Computed values

We ran HSE06@PBE on trigonal CsAu₃O₂ (No. 164) and found that its theoretical direct band gap is 2.943 eV.

We ran AM05 on cubic TlZnLaMoO₆ (No. 216) and found that its theoretical direct band gap is 1.769 eV.

When tetragonal Na₃PO₄ (No. 121) is calculated with HSE06 hybrid DFT, the theoretical direct band gap is 5.672 eV.

When tetragonal Sr₂ZnN₂ (No. 139) is calculated with DFT (PBE), the theoretical direct band gap is 0.845 eV.

When tetragonal Ba₃In₂O₅F₂ (No. 139) is calculated with PBE0, the theoretical direct band gap is 5.141 eV.

We ran r2SCAN meta-GGA on orthorhombic BaPbZr₂O₆ (No. 38) and found that its theoretical direct band gap is 4.312 eV.

When a freestanding sheet of ordered Sn₀.₇₅Ge₀.₂₅S₂ (uniaxial strain of +2% parallel to the shortest primitive vector) is calculated with HSE06 hybrid DFT, the theoretical direct band gap is 2.071 eV.

When tetragonal BaTiO3 (P4mm) (-3% uniaxial strain along [001], other dimensions held) is calculated with HSE06 hybrid DFT, the theoretical direct band gap is 3.667 eV. In the lab, unstrained BaTiO3 (P4mm) shows a smallest direct gap of 3.05 eV (298 K, optical absorption).

We ran DFT-LDA on monoclinic ordered W₀.₂₅Mo₀.₇₅O₃ (No. 6) ((001) biaxial strain, ε_∥ = +2.4%, ε_⊥ = 0) and found that its theoretical direct band gap is 2.443 eV.

We ran GFN1-xTB (tight binding) on monoclinic W₃MoSe₇Te (No. 8) (+3.38% shear deformation between [001] and [010]) and found that its theoretical direct band gap is 1.332 eV.

We ran DFT (PBEsol) on trigonal MgCdZn₂S₄ (No. 156) ((0001) biaxial strain, ε_∥ = +2%, ε_⊥ = 0) and found that its theoretical direct band gap is 1.546 eV.

When rhombohedral InGaO₃ (No. 148) ((0001) biaxial strain, ε_∥ = +2.4%, ε_⊥ = 0) is calculated with HSE06@PBE, the theoretical direct band gap is 3.036 eV. Measurements on unstrained InGaO3 (β-Ga2O3 type, C2/m) find a band gap of 3.3 eV (approximate).

When rhombohedral La₄Zr₃O₁₂ (No. 148) (lattice fixed to that of La₄Ti₃O₁₂) is calculated with HSE06 hybrid DFT, the theoretical direct band gap is 5.770 eV.

When thortveitite-type In₂Ge₂O₇ (+2% axial strain along [010] at fixed cross-section) is calculated with TPSS, the theoretical direct band gap is 2.068 eV. In the lab, unstrained In2Ge2O7 (C2/m) shows a band gap of 4.43 eV.

When Tl2As2SnS6 (P-3) (+1.5% uniaxial strain along [0001]) is calculated with HSE06@PBE, the theoretical direct band gap is 1.811 eV. In experiments on unstrained Tl2As2SnS6 (P-3), the band gap is 1.68 eV (powder, diffuse reflectance).

When monoclinic Mg₅ZnO₆ (No. 10) (-3.6% axial strain along [001] at fixed cross-section) is calculated with DFT (PBE), the theoretical direct band gap is 3.887 eV.